With DFT (PBEsol), we obtain for monoclinic ScCu2InO4 [C2/m, No. 12] (uniaxial strain ε = +3% along [001]) (remark: doubtful) a hole mass (harmonic mean over directions) of 3.688 m_e.

Calculations on orthorhombic Pt3Cu [Pmmm, No. 47] with DFT-LDA yield a volume of 14 Å³/atom.

With hybrid DFT (HSE06), we obtain for Mn2SeTe [P2/m] (+3% uniaxial strain along [001]) a net moment of 0.0 μB/atom.

With PBE+D3(BJ), we obtain for trigonal SnPt2S6 [P-3m1, No. 164] a lattice constant a of 3.605 Å, a lattice constant c of 15.34 Å, a density of 6.746 g/cm³ and a mean distance to the nearest neighbour of 2.455 Å.

Calculations on tetragonal Nb8Ni2AlSi [P422, No. 89] with DFT (PBE) yield a density of states within about 0.4 eV of the Fermi level of 0.873 states/eV per atom.

Calculations on SrZn2Si2 [P-3m1] with DFT (PBE) yield an energy of formation of -0.1 eV/atom.

Calculations on hexagonal MoVS4 [P-6m2, No. 187] (uniaxial strain ε = +2% along [1-100]) with DFT (PBEsol) yield a density of states within about 0.2 eV of the Fermi level of 0.405 states/eV per atom, a spin polarisation near the Fermi level of -28.80 % and a largest spin moment on one atom of 0.487 μB.

Calculations on monoclinic Ta3NbN4O4 [Cm, No. 8] with DFT (r2SCAN) (remark: doubtful) yield a hole mass (harmonic mean over directions) of 1.208 m_e.

With DFT (PBE), we obtain for rhombohedral In3GaS6 [R3, No. 146] (uniaxial strain ε = +1.5% along [11-20]) a mean transverse strain of -0.509 %.

Calculations on a sheet of ZrTiSe4 with DFT (PBEsol) yield a work function of 5.4 eV.

With PBE+D3(BJ), we obtain for trigonal PtSSe [P-3m1, No. 164] (P-3m1 ordering, 12% unlike pairs) (remark: doubtful) a density of states within about 0.4 eV of the Fermi level of 0.208 states/eV per atom.

Calculations on trigonal LuCu2InO4 [P-3m1, No. 164] with r²SCAN+D3(BJ) yield a mean electron mass of 0.51 m_e.

Calculations on TiTaCo2 [P4/mmm] with DFT (PBE) yield a lattice constant a of 2.859 Å, a lattice constant c of 6.614 Å, a density of 10.65 g/cm³ and a mean distance to the nearest neighbour of 2.556 Å.

Calculations on hexagonal MoWS2Se2 [P-6m2, No. 187] with PBE+D3(BJ) yield a volume of 18 Å³/atom.

Calculations on monoclinic ZrWGa6 [C2/m, No. 12] (+1% isotropic strain within the (010) plane) with DFT (PBE) yield a density of states within about 0.2 eV of the Fermi level of 0.334 states/eV per atom, an energy relative to the unstrained cell of 1.995 meV/atom and a mean in-plane stress, positive in tension of 1.995 GPa.

Calculations on CsCl-type CsI [Pm-3m, No. 221] with DFT (PBE) (remark: without LO-TO splitting) yield a top optical phonon of 47 cm-1. In the lab, it shows a highest zone-centre phonon of 63.7 cm⁻¹ (give or take 1.7).

Calculations on an atomically thin sheet of ZnWO4 with DFT (PBE) yield an electron affinity of 4.0 eV.

With DFT (r2SCAN), we obtain for LiCo6In3Sb3 [P-6m2] (remark: doubtful: it includes the strain energy of another functional's geometry) an energy of formation of 0.1 eV/atom.

With PBEsol+D3(BJ), we obtain for orthorhombic InGaAlAs3 [Imm2, No. 44] a hole mass (harmonic mean over directions) of 0.089 m_e.

Calculations on rhombohedral CaCN2 [R-3m, No. 166] with SevenNet-0 (machine-learned potential) yield a volume of 15 Å³/atom. In the lab, CaCN2 (R-3m) shows a volume of 14.54 Å³/atom (diffraction).

With WC, we obtain for orthorhombic TiGeO4 [Pmmm, No. 47] (+2% uniaxial deformation along [100], cell otherwise fixed) a mean electron mass of 0.39 m_e.

Calculations on orthorhombic MnCoPdNi [Pmm2, No. 25] (-1% isotropic strain within the (010) plane) with DFT-LDA yield a net moment of 1.4 μB/atom.

Calculations on trigonal Ga3YN4 [P3m1, No. 156] with DFT (PBEsol) yield a density of 5.717 g/cm³, a mean distance to the nearest neighbour of 1.978 Å, a lattice constant a of 3.308 Å, a lattice constant c of 10.86 Å and a mean distance from the Y site to its 4 nearest neighbours of 2.172 Å.

With DFT-LDA, we obtain for tetragonal MoOS [P4/nmm, No. 129] (remark: doubtful: it relaxed to a cell whose proportions differ from the given one's by over 8%) a density of states within about 0.2 eV of the Fermi level of 0.514 states/eV per atom.